Calculated properties

[DFT-LDA] calcium zinc oxysulfide (P63mc, hexagonal): volume = 16.3 Å³ per atom
[r2SCAN meta-GGA] AlB2-type scandium diboride (P6/mmm, hexagonal): formation energy = -0.91 eV per atom; vs experimental value: formation enthalpy -307 kJ/mol (AlB2 type, solution calorimetry)
[PBE+D3] sodium manganese trifluoride (Pnma, orthorhombic): calculated band gap = 2.27 eV
[vdW-DF-cx] alpha-cobalt iodide (P-3m1, trigonal): volume = 26.0 Å³ per atom
[r2SCAN+U with independent particles and HSE06's gap, where absorption reaches 1 per μm] B1 Fe2 O12 P3 (P63/m, hexagonal), on the r2SCAN+U structure: calculated optical gap = 4.15 eV
[r2SCAN, corrected for spin-orbit coupling] lanthanum hafnium oxide pyrochlore: formation energy = -3.85 eV per atom
[HSE06 hybrid DFT] alpha-manganese(II) sulfate: formation energy = -1.72 eV per atom; vs experimental value: formation enthalpy -1065.3 kJ/mol (298 K)
[PBE+D3] argyrodite-type Ag7AsS6: lattice constant a = 10.382 Å; vs experimental value: a = 10.475 Å (diffraction)
[B3LYP] vanadium(III) chloride (R-3, rhombohedral): magnetic moment = 0.50 μB per atom
[PBE+D3] Eu3 S9 Sb4 (Pnma, orthorhombic): magnetic moment = 1.29 μB per atom
[OFR2] LuNiC2 (Amm2): lattice constant a = 3.442 Å, lattice constant b = 4.457 Å, lattice constant c = 5.914 Å; vs experimental value: a = 3.447, b = 4.473, c = 5.979 Å (orthorhombic CeNiC2-type, Amm2 setting, powder XRD, on the paper's own axes)
[DFT (PBE)] zircon-type europium vanadate: lattice constant a = 7.346 Å, lattice constant c = 6.414 Å; vs experimental value: a = 7.21, c = 6.36 Å (powder XRD)
[HSE06 hybrid DFT] TeI4 (I41/amd): calculated least direct gap = 2.74 eV
[B3LYP] pyrite-type rhodium diselenide (Pa-3, cubic): calculated band gap = 0.00 eV; vs experimental value: RhSe2 (phase not stated): optical gap 0.6 eV (300 K, direct)
[DFT (PBE)] NaCl-type hafnium monocarbide: lattice constant a = 4.651 Å; vs experimental value: a = 4.64 Å
[DFT (PBEsol)] Ba3 Cs2 O14 P4 (P212121, orthorhombic): formation energy = -2.71 eV per atom
[LAK] potassium hexafluoroyttrate (P21/c, monoclinic) (remark: without LO-TO splitting): highest zone-center phonon = 467 cm⁻¹
[HSEsol] Bi1 Er1 Pd1 (F-43m, cubic) (remark: 4f levels left out): calculated band gap = 0.26 eV
[vdW-DF3-opt2] As3 Sn4 (R-3m, rhombohedral): formation energy = -0.10 eV per atom
[r2SCANh] CeWO4Cl (Pc), on the r2SCAN+U structure: calculated least direct gap = 1.98 eV
[B3LYP] B3 Ba6 Bi1 S12 (P21/c, monoclinic) (remark: it relaxed far from the starting structure): volume = 27.9 Å³ per atom; vs experimental value: volume 25.68 Å³/atom (293 K, diffraction)
[r2SCAN meta-GGA] rock-salt silver(I) chloride (Fm-3m, cubic): formation energy = -0.62 eV per atom; vs experimental value: formation enthalpy -30.6 kcal/mol
[TASK] CsSmGeSe4 (P212121), on the r2SCAN+rVV10 structure (remark: 4f levels left out): calculated least direct gap = 2.71 eV; vs experimental value: band gap 2.2 eV
[DFT (PBE)] VCo3 (P63/mmc): formation energy = -0.18 eV per atom